Computed values

Task: estimate the GGA-PBE result for trigonal In4B2P3Sb3 (P3m1).
Answer: atomic volume 25 Å3/atom

Q: What does vdW-DF-cx give for orthorhombic HfSiO4 (Cmmm)?
A: The atomic volume is 10 Å3/atom.
In experiments on HfSiO4 (I41/amd), the volume is 10.73 Å³/atom (diffraction).

Q: What does LAK give for A15 V3Si (Pm-3n)?
A: The atomic volume is 13 Å3/atom.
In experiments on it, the volume is 13.30 Å³/atom (diffraction).

Task: estimate the GGA-PBEsol result for orthorhombic TiGaSb (Fdd2).
Answer: atomic volume 18 Å3/atom